Calculated properties

[r²SCAN+D4] ordered In0.25Al0.75N (Amm2, no. 38), -2.4% uniaxial strain along [100], other dimensions held: calculated energy band gap = 2.41 eV
[DFT (PBEsol)] MgLu2SiO6 (R-3, no. 148): calculated energy band gap = 5.07 eV
[HSE06 hybrid DFT] MoRh2Zn intermetallic (I4/mmm, no. 139), on the lattice of TaRh2Zn: calculated energy band gap = 0.00 eV
[r²SCAN-L] gallium aluminum phosphide (GaAl5P6) (P-4m2, no. 115), at 2 GPa: calculated energy band gap = 1.81 eV
[HISS] Pd4InGaAl4 intermetallic (C2/m, no. 12), -1% uniaxial strain along [001]: calculated energy band gap = 0.00 eV
[vdW-DF3-opt2] CdHg2ZnTe2S2 (Amm2, no. 38): calculated energy band gap = 0.00 eV
[r2SCAN meta-GGA] chalcopyrite MgSiN2 (I-42d, no. 122): calculated energy band gap = 4.05 eV [measured: MgSiN2 (Pna21): band gap 5.6 eV (X-ray emission and absorption)]
[HSE06 hybrid DFT] ScTi2B6 (P6/mmm): calculated energy band gap = 0.00 eV
[DFT (PBEsol)] DyMn2Si2 (I4/mmm): calculated energy band gap = 0.00 eV
[HISS] Mg4IrCu intermetallic (I422, no. 97): calculated energy band gap = 0.00 eV
[SCAN0] yttrium scandium indium nitride (YSc2InN4) (Pmm2, no. 25), +2% biaxial strain in the (010) plane, other dimensions held: calculated energy band gap = 2.78 eV
[GW (G0W0@r²SCAN)] LiYPdPb intermetallic (F-43m, no. 216): calculated energy band gap = 0.52 eV
[r2SCAN meta-GGA] strontium aluminum fluoride (SrAlF6) (Fm-3m, no. 225), +3.6% biaxial strain in the (001) plane, other dimensions held: calculated energy band gap = 0.00 eV
[PBE0] SnGeSi4 (I-4m2, no. 119), +3.6% shear strain between [110] and [001]: calculated energy band gap = 1.38 eV
[HSE06 hybrid DFT] BaS3 (P-421m), +1.5% biaxial strain in the (001) plane: calculated energy band gap = 2.49 eV [measured: BaS3 (P-421m): band gap 2.6 eV (film, 295 K, optical transmission)]
[DD-RSH-CAM] barium gold arsenide (Ba2AuAs) (R-3m, no. 166), on the lattice of Ba2AuP: calculated energy band gap = 0.99 eV
[HSE06 hybrid DFT] BaMg2PAs (P3m1, no. 156): calculated energy band gap = 1.71 eV
[LDA+U] β-ErH2 (Fm-3m, no. 225), +2% biaxial strain in the (110) plane: calculated energy band gap = 0.00 eV
[PBEsol+D3(BJ)] cesium rubidium potassium sulfide (CsRb2KS2) (P-4m2, no. 115), +3.6% uniaxial strain along [100]: calculated energy band gap = 2.19 eV
[optB88-vdW] IrAl3 intermetallic (P-3m1, no. 164): calculated energy band gap = 0.00 eV
[r²SCAN-L] Pd3Zn intermetallic (Pm-3m, no. 221), +0.75% biaxial strain in the (001) plane: calculated energy band gap = 0.00 eV
[DD-RSH-CAM] Ga2In2BN5 (Imm2): calculated energy band gap = 2.07 eV
[HSE06 hybrid DFT] Pd4AuSn intermetallic (C2/m, no. 12), +0.75% uniaxial strain along [001]: calculated energy band gap = 0.00 eV
[LDA (VWN)] lead tin sulfide (PbSnS2) (Amm2, no. 38): calculated energy band gap = 0.46 eV [measured: PbSnS2 (Pnma): optical gap 1.05 eV]
[r²SCAN0] As2S3 (Pmn2_1, no. 31), on the lattice of P2S3: calculated energy band gap = 2.58 eV [measured: unstrained As2S3 (amorphous): optical gap 2.28 eV (300 K, photon energy where absorption coefficient is 100 cm-1, optical absorption)]
[r²SCAN+D3(BJ)-ATM] strontium scandium oxide (SrSc2O4) (Cmcm, no. 63): calculated energy band gap = 3.32 eV
[HSE06 hybrid DFT] HfSiC2 (Pmc21), -1.2% biaxial strain in the (001) plane: calculated energy band gap = 0.97 eV
[MS2] zincblende Si0.5Ge0.5: calculated energy band gap = 0.96 eV [measured: Si0.5Ge0.5 (alloy, amorphous): optical gap 1.43 eV (film, hydrogenated a-Si,Ge:H, about 50 at.% Ge, magnetron sputtered, Tauc plot)]
[DFT (PBEsol)] AlBNP (Pmc2_1, no. 26), +2% biaxial strain in the (001) plane: calculated energy band gap = 0.50 eV
[HSE06 hybrid DFT] lead mercury zinc telluride (PbHg2ZnTe4) (Pmm2, no. 25): calculated energy band gap = 0.73 eV
[evGW0@r²SCAN] Bi2SiO5 (Cmc21): calculated energy band gap = 4.04 eV
[LAK] Cs4Au2SbP (Amm2, no. 38): calculated energy band gap = 1.27 eV